Experiment gives ZnS (P63mc) a volume of 19.81 Å³/atom (diffraction). Calculations on wurtzite zinc(II) sulfide (P6₃mc) with DFT (r2SCAN) yield a mean atomic volume of 19.6 Å³/atom.